Calculated properties

Within GW (G0W0@LDA), HgCs2S [Fm-3m] is found to have a calculated minimum direct energy gap of 3.029 eV. Sn3S5Se [P3m1] (-1.5% biaxial strain in the (0001) plane) was studied in HSE06@PBE, where its calculated minimum direct energy gap equals 1.943 eV. YScSi2O7 [C2] (on the lattice of ScInSi2O7) was studied in DFT (r2SCAN), where its calculated minimum direct energy gap equals 5.761 eV. Within DFT (PBE), Cd6Te5Se [P31m] (+0.8% biaxial strain in the (0001) plane) is found to have a calculated minimum direct energy gap of 0.526 eV. PbSnO3 (lead metastannate) [P4mm] was studied in HSEsol, where its calculated minimum direct energy gap equals 3.833 eV. As measured, PbSnO3 (Fd-3m) has a band gap of 2.8 eV (powder, UV-vis diffuse reflectance). 3C-silicon carbide [F-43m] (-1% biaxial strain in the (001) plane) was studied in PBE0@PBE, where its calculated minimum direct energy gap equals 6.390 eV. In the lab, unstrained SiC (cubic, F-43m) shows a smallest direct gap of 6.0 eV (300 K). Within PBE+D3(BJ), Sn2Zr2S7Se [P3m1] (at 2 GPa) is found to have a calculated minimum direct energy gap of 1.044 eV. PtRbCsCl6 [F-43m] (at 8 GPa) was studied in HSE06@PBE, where its calculated minimum direct energy gap equals 2.681 eV. AlGaIn2N4 [Cm] was studied in GW (G0W0@PBE), where its calculated minimum direct energy gap equals 1.429 eV. Within DFT (LDA), tetragonal lithium indium oxide (+3.6% biaxial strain in the (100) plane) is found to have a calculated minimum direct energy gap of 2.348 eV. Within DFT (r2SCAN), InGa3P3Sb [Pmm2] (-1.2% uniaxial strain along [100]) (remark: doubtful: the gap is so narrow that the bands may be crossed or inverted) is found to have a calculated minimum direct energy gap of 0.123 eV. Within HSEsol, SnHfS4 [P-3m1] is found to have a calculated minimum direct energy gap of 2.374 eV. Within HSE06@PBE, SnSi4Ge5 [I-4] (+1% uniaxial strain along [001]) is found to have a calculated minimum direct energy gap of 1.674 eV. AlInO3 [P63/mmc] was studied in HSE06@PBE, where its calculated minimum direct energy gap equals 4.549 eV. Within PBEsol+D3(BJ), Ga8Se7S [P3m1] (-3.6% biaxial strain in the (0001) plane) is found to have a calculated minimum direct energy gap of 1.608 eV. CsPbI3 (cesium lead triiodide) [I4/mcm] (+2.4% uniaxial strain along [100]) was studied in HSE06@PBE, where its calculated minimum direct energy gap equals 1.853 eV. zinc-blende gallium(III) phosphide (-1% biaxial strain in the (001) plane) was studied in revPBE, where its calculated minimum direct energy gap equals 1.751 eV. Experiment gives unstrained GaP (F-43m) a smallest direct gap of 2.78 eV (298 K, at zone centre). 4H-silicon [P63/mmc] was studied in GW (G0W0@PBE), where its calculated minimum direct energy gap equals 1.886 eV. Experiment gives Si (Fd-3m) a smallest direct gap of 3.4 eV (300 K). Within HSE06@PBE, CdAs2 (cadmium diarsenide) [I4122] is found to have a calculated minimum direct energy gap of 1.443 eV. Within DFT (PBE), ZrHfS2Se2 [P3m1] is found to have a calculated minimum direct energy gap of 1.226 eV. MgK2H4 [I4/mmm] (+2.4% biaxial strain in the (001) plane) was studied in PBE0@PBE, where its calculated minimum direct energy gap equals 5.666 eV. Sr2ZrSnO6 [P4/mmm] was studied in DFT (r2SCAN), where its calculated minimum direct energy gap equals 4.867 eV. Within WC, Pb2ZrTiO6 (PZT 50/50) [I4mm] (-0.75% biaxial strain in the (001) plane) is found to have a calculated minimum direct energy gap of 2.639 eV. I-gold monobromide (+1% biaxial strain in the (110) plane) was studied in HSE06@PBE, where its calculated minimum direct energy gap equals 2.351 eV.